First-principles data

Al4NP3 in R3m by PET-MAD-S 1.6 (machine-learned potential) → incompressibility 96 GPa
ordered NbAs0.25P0.75 in Cm by PET-OMat-S (machine-learned potential) → incompressibility 178 GPa
ordered Rb0.5Na0.5MgBi in P4mm by PET-OMat-S (machine-learned potential) → incompressibility 15 GPa
In4P2AsSb in P-42m by r2SCAN → incompressibility 58 GPa
ordered AlP0.2Sb0.8 in Imm2 by PBEsol → incompressibility 58 GPa
ordered InSn0.5Ge0.5Se2 in P2/m by r2SCAN → incompressibility 57 GPa
ordered In0.2Al0.8N in I-4 by PET-OMAD-S (machine-learned potential) → incompressibility 182 GPa
TaNi4Ga in F-43m by PBEsol → incompressibility 225 GPa
ordered Hg0.4Cd0.6S0.8Se0.2 in R3m by Stillinger-Weber (force field) → incompressibility 61 GPa
Ca2PdRh in Fm-3m by PBEsol → incompressibility 72 GPa
CaClO6Tl in P312 by PBEsol → incompressibility 92 GPa
AlPd2Pt in P4/mmm by PET-MAD-S 1.6 (machine-learned potential) → incompressibility 181 GPa
ordered PbSnTe0.5SSe0.5 in Cm by PET-OMAD-S (machine-learned potential) → incompressibility 46 GPa
TiIrPtFe in Pmmm by PBEsol → incompressibility 218 GPa
S5SeSr6 in C2/m by PBEsol → incompressibility 52 GPa
GaSi3W2 in P4mm by PBEsol → incompressibility 215 GPa
CdMg2Sc6Zn3 in Cmmm by PBEsol → incompressibility 67 GPa
Hg6S5Se in C2/m by SevenNet-l3i5 (machine-learned potential) → incompressibility 70 GPa
Zr3Sc3Ru2Pd4 in I4/mmm by r2SCAN → incompressibility 146 GPa
AlMo2 in I4/mcm by HSE06 → incompressibility 218 GPa
ordered MgSe0.25Te0.75 in Cmmm by r2SCAN → incompressibility 54 GPa
AlCoIrTi in Pmmm by PET-OMat-S (machine-learned potential) → incompressibility 187 GPa
rhombohedral barium titanate in R3m, at 5 GPa by r2SCAN → incompressibility 152 GPa; vs experiment: BaTiO3 (rhombohedral perovskite, R3m): bulk modulus = 124 GPa (175 K, high-pressure neutron powder diffraction)
Sc3Zr2TiCo6 in Cmmm by PBEsol → incompressibility 136 GPa
B2NP in P-4m2 by PBEsol+D4 → incompressibility 244 GPa
RbK3Tl2I6 in C2 by PBEsol → incompressibility 14 GPa
Ag2BaGaGe in I4mm by r2SCAN → incompressibility 60 GPa
AgHfRuY in P4mm by PET-MAD-S 1.6 (machine-learned potential) → incompressibility 99 GPa
CaPd2Zn2 in I4/mmm by PET-MAD-S 1.6 (machine-learned potential) → incompressibility 80 GPa
Cd3Sb2 in P-3m1 by PET-MAD-S 1.6 (machine-learned potential) → incompressibility 45 GPa
ordered Rb0.5K1.5Po in P-4m2 by PET-MAD-S 1.6 (machine-learned potential) → incompressibility 12 GPa
CdClIO2PbSr in Cm by MACE-MPA-0 (machine-learned potential) → incompressibility 30 GPa